First-principles data

SevenNet-0 (machine-learned potential) gives HfMoO4 (hafnium molybdenum oxide) (P21/c) a shear modulus (VRH average) of 62.25 GPa, a modulus of elasticity (Hill average) of 167.3 GPa, a Poisson's ratio (Hill) of 0.344, a speed of sound (longitudinal, polycrystalline) of 5.922 km/s, a shear sound speed (polycrystalline) of 2.886 km/s and a Debye temperature ΘD from the average sound velocity of 415.6 K. As measured, unstrained PbCl2 (Pnma) has a volume of 25.91 Å³/atom (diffraction). SevenNet-l3i5 (machine-learned potential) gives cotunnite (PbCl2) (Pnma) (uniaxially strained by -0.8% along [100]) a volume of 28.1 Å³ per atom. non-SCC DFTB (tight binding) predicts that high quartz (SiO2) has a relative energy E_rel (reference: P43212 structure) of 0.11 meV per atom. Experimentally, NaI (Fm-3m) has a band gap of 5.9 eV (rock salt, mostly low-temperature values). revPBE predicts that NaCl-type NaI has a calculated lowest direct bandgap of 3.654 eV.